| Formula | Symmetry | System | Functional | Remark | Result | measured |
|---|---|---|---|---|---|---|
| Ti5SnN6 | C2/m | - | DFT-PBE | - | DOS within ~0.4 eV of EF 0.463 states/eV per atom | - |
| Mn2HgTe3 | I-4m2 | - | DFT-PBEsol | not the ground state | net magnetization 1.64 μB/atom | - |
| PbZrCSe | R3m, rhombohedral | - | rev-vdW-DF2 | - | density 6.940 g cm⁻³; mean NN distance 2.432 Å; unit-cell parameter a 3.732 Å; c lattice constant 23.17 Å; avg. NN distance at the Zr site (3 neighbors) 2.217 Å | - |
| HfPtSe₄ | P2/m, monoclinic | -2.4% (100) biaxial strain | PBE+D3(BJ) | - | strain energy 9.436 meV atom⁻¹; ⟨σ∥⟩ (tension positive) -2.699 GPa | - |
| W₃NbSe₃Te₅ | Pm, monoclinic | - | r2SCAN+D3(BJ) | - | avg. NN distance at the Nb site (8 neighbors) 2.792 Å | - |
| In₂AlP₃ | I4̄m2, tetragonal | - | DFT-PBE | - | density 3.967 g cm⁻³; mean NN distance 2.487 Å; unit-cell parameter a 4.099 Å; c lattice constant 17.41 Å; avg. NN distance at the P site (4 neighbors) 2.513 Å | - |
| Sr₃Sb₄ | Fdd2, orthorhombic | - | r2SCAN+rVV10 | - | hole effective mass (harmonic mean over directions) 0.760 mₑ | - |
| Ti₂CuAl | P4/mmm, tetragonal | - | DFT (r2SCAN) | - | DOS within ~0.2 eV of EF 0.540 states/eV per atom; average vF 4.388 10⁵ m/s; near-EF spin polarization 12.33 %; max. atomic spin moment ms 0.702 μ_B | - |
| CdTe | - | - | GW (G0W0 from PBE) | - | calculated electronic band gap 1.28 eV | band gap = 1.51 eV (single crystal, 300 K, optical absorption) |
| RuFe3N | C2 | - | DFT-PBEsol | - | net magnetization 1.32 μB/atom | - |
| Hf₂ZrWC₄ | C2/m, monoclinic | -1.5% (100) biaxial strain | DFT (r2SCAN) | - | unit-cell parameter a 10.82 Å; unit-cell parameter b 3.181 Å; c lattice constant 5.506 Å; density 12.09 g cm⁻³; mean NN distance 2.238 Å; shortest Zr–X distance (X in the first shell) 2.286 Å | - |
| RbLiCu₂Te₂ | P3̄m1, trigonal | - | DFT-PBEsol | - | calculated electronic band gap 0.75 eV | - |